First-principles data

Within PBEsol+DMFT at 600 K with a fixed double counting, Ga4Ni9Mn3 in P4/mmm, tetragonal is found to have a magnetic-ion share of the DMFT DOS at the gap edge where that share is smaller (0 if gapless or if a wide band sets the gap) of 0.00 %. Within r2SCAN+U, with HSE06's ε∞, tetragonal spinel cobalt manganite is found to have a highest zone-centre phonon wavenumber with the longitudinal-optical (LO) correction of 721 cm⁻¹. MgLi2H4 in P4122, tetragonal was studied in r2SCAN+rVV10, where its incompressibility equals 35 GPa. Within DFT (r2SCAN), Sn2CuSr in Cmcm, orthorhombic is found to have a computed band-gap energy of 0.00 eV. Sc3AsN in Cmcm, orthorhombic was studied in DFT (r2SCAN), where its magnetic moment per atom equals 0.00 Bohr magnetons per atom. Within DFT (r2SCAN), calcium ruthenium trioxide in Pnma, orthorhombic is found to have a largest site-resolved magnetic moment of 1.13 μ_B, a net magnetization of 0.41 T, an unsigned degree of spin polarisation at EF of 100 % and an energetic preference for ferromagnetism over the lowest-lying alternative ordering of 35 meV per magnetic atom. HfSc2N3 in P-3m1, trigonal was studied in DFT (r2SCAN), where its calculated density equals 7.52 g cm⁻³, its energy above the convex hull of competing phases equals 13 meV/atom, its cohesive energy per atom equals 6.95 eV per atom and its density of states at the Fermi energy equals 0.17 per eV per atom. Within G0W0 from r2SCAN, breyite (calcium metasilicate) in P-1, triclinic is found to have a computed minimum direct gap minus fundamental gap from G0W0, excluding exciton binding of 0.00 eV. Within hybrid DFT (HSE06), ScF3 in Pm-3m is found to have a computed band-gap energy of 8.83 eV. Fe3Nb4 in P6/mmm, hexagonal was studied in r2SCAN with spin-orbit coupling in second variation, where its orbital magnetic moment of the most magnetic atom (r2SCAN) equals 0.049 μ_B. Within r2SCAN+rVV10, BiHgAs(0 0 1) in C2/m, monoclinic is found to have a surface energy σ of 0.35 J m⁻². Within r2SCAN+rVV10, TlPbSe2 in Cmcm is found to have an E_f of -0.43 eV per atom. Pd5Sr in P6/mmm, hexagonal was studied in the RPA on formation and cohesion (on r2SCAN's orbitals), where its RPA cohesive energy equals 3.58 eV per atom and its ACFDT-RPA formation energy equals -0.344 eV per atom. Ca2BaCl6 in P-31m, trigonal was studied in DFT (r2SCAN), where its E_f equals -2.78 eV per atom. In8PtLi2(1 0 1) in P4/mmm, tetragonal was studied in DFT (r2SCAN), where its workfunction equals 3.98 eV. MnZn4S5 in P3m1, trigonal was studied in DFT (r2SCAN), where its largest site-resolved magnetic moment equals 4.10 μ_B, its net magnetization equals 0.00 T and its energetic preference for ferromagnetism over the lowest-lying alternative ordering equals -137 meV per magnetic atom. Li2GeTeO6 in R3, rhombohedral (no spin) was studied in DFT (r2SCAN), where its V/N equals 9.4 Å³/atom. SnCdSbP in Cc, monoclinic was studied in r2SCAN+rVV10, where its magnetic moment per atom equals 0.00 Bohr magnetons per atom. AlFe10B3 in Fm-3m, cubic was studied in DFT (r2SCAN), where its E_f equals -0.12 eV per atom. Within DFT (r2SCAN), Heusler SnNbNi2 is found to have a calculated density of 9.40 g cm⁻³, an energy above the convex hull of competing phases of 87 meV/atom, a cohesive energy per atom of 4.95 eV per atom and a density of states at the Fermi energy of 0.51 per eV per atom. When it is measured, the density is 9.34 g/cm³ (AlCu2Mn type, powder, X-ray density). orthorhombic MgSiN2 in Pna21 was studied in hybrid DFT (HSE06), where its bulk modulus calculated with the HSE06 hybrid functional equals 188.5 GPa, its G_HSE06 equals 114 GPa and its Young's modulus E from the HSE06 hybrid functional equals 285 GPa. In the lab, it shows a bulk modulus of 184 GPa (powder), a shear modulus of 113 GPa (powder) and a Young's modulus of 281 GPa (powder). Within DFT (r2SCAN), HgTcTi2 in P4/mmm, tetragonal is found to have an energy release (−ΔE) on reactive uptake of H2 of 1.36 eV per molecule and a first-step H2 uptake by mass of 0.26 %. Within hybrid DFT (HSE06), CaV4O6 in Cmcm is found to have a magnetic moment per atom of 0.00 Bohr magnetons per atom. Within r2SCAN+rVV10, SnInAs in Imm2, orthorhombic is found to have an incompressibility of 52 GPa.